Calculated properties

According to r2SCAN+U linear response, Monte Carlo, KFePdF6 (potassium iron palladium fluoride) (space group Pmmm) (transition: Néel) has a T_N (linear response) of 607 K.
According to HSE06, KCaSb (potassium calcium antimonide) (space group F-43m) has a calculated band gap of 2.48 eV.
According to r2SCAN+rVV10, Ca2ZrBr6 (calcium zirconium bromide) (space group P21/m) has a V/N of 29.9 Å³/atom.
According to PBE, L-Mg2NF has a V/N of 11.3 Å³/atom. Measurements on Mg2NF (I41/amd) find a volume of 11.00 Å³/atom (diffraction).
According to HSEsol, KCu2NbS4 (potassium copper niobium sulfide) (space group P-42m) has a V/N of 27.8 Å³/atom.
At the DD-r2SCANH with spin-orbit coupling level, CaLu2O4 (calcium lutetium oxide) (space group Fd-3m) shows a calculated band gap of 6.73 eV.
According to r²SCAN, Co7Ni intermetallic (space group P63/mmc) has a net magnetization of 1.67 μ_B/atom.
At the r2SCAN+U level, KMo2O5 (potassium molybdenum oxide) (space group Cmmm) shows a V/N of 12.4 Å³/atom.
At the r²SCAN level, Ta3AlC2 MAX phase shows a bulk modulus of 238 GPa.
At the HSE06 level, ordered K0.5Na0.5F (space group Pnma) shows a calculated direct band gap of 8.17 eV.
At the r2SCAN+rVV10 level, ilmenite-type MgIrO3 shows a V/N of 10.6 Å³/atom.
At the r2SCAN+rVV10 level, lithium tetrahydridoborate (LiBH4) (space group F-43m) shows a V/N of 7.7 Å³/atom.